First-principles data

β-RuP4 (space group P-1, No. 2) was studied in r2SCAN+rVV10, where its lattice constant a equals 4.722 Å, its lattice constant b equals 7.154 Å, its lattice constant c equals 7.532 Å, its cell angle α equals 111.09 degrees, its cell angle β equals 90.37 degrees and its cell angle γ equals 100.52 degrees. Measurements on it find a = 4.713 Å (diffraction, on the paper's own axes). Within HSE06+D3, B19 TiPd (space group Pmma, No. 51) is found to have a spin moment of Ti of 0.80 μB. rock-salt AgF was studied in B3LYP (remark: without LO-TO splitting), where its highest zone-center phonon equals 148 cm⁻¹. In experiments on it, the zone-centre TO phonon is 176 cm⁻¹ (low temperature). half-Heusler NbFeSb was studied in optB88-vdW, where its magnetic moment equals 0.00 μB per atom.